DFT (PBE) run on MoWC in I-4m2, tetragonal finished: average volume per atom = 12.4 Å3/atom
MACE-MPA-0 (machine-learned potential) run on C15 V2Ta finished: average volume per atom = 15.1 Å3/atom; vs measured: volume = 15.29 Å³/atom (diffraction)